Calculated properties

[r²SCAN] monoclinic Ca2Al2Ge3 in #12: elastic constant C11 = 99.9 GPa, elastic constant C12 = 28.0 GPa, elastic constant C13 = 30.4 GPa, elastic constant C22 = 101 GPa, elastic constant C23 = 43.6 GPa, elastic constant C33 = 103 GPa
[r2SCAN+rVV10] montroydite (HgO) in Pnma: bulk modulus B0 = 52 GPa; vs experiment: bulk modulus = 44 GPa (powder, high-pressure X-ray diffraction)
[r²SCAN] tetragonal MgTa2Pd9 in #123: density of states at the Fermi energy including spin-orbit interaction = 0.22 per eV per atom
[r2SCAN+rVV10] monoclinic CsAg2CuS2 in #12: formation enthalpy = -0.53 eV atom⁻¹
[r²SCAN] orthorhombic NaYb2TaO6 in #31: energy separation between the spin-up and spin-down valence band maxima = 0.47 eV, opposite-spin CBM relative to the overall CBM = 3.38 eV
[r²SCAN] orthorhombic NiPd5Zn6 in #65: Ni 3d contribution to N(EF) in states per eV per Ni atom = 0.33, Pd 4d contribution to N(EF) in states per eV per Pd atom = 0.10, Zn 3d contribution to N(EF) in states per eV per Zn atom = 0.007
[r²SCAN] Mn5Ru6Si in Immm: largest local spin moment inside an integration sphere = 3.55 μ_B
[r²SCAN] Zr9Mo4Ni in P63/mmc: bulk modulus B0 = 135 GPa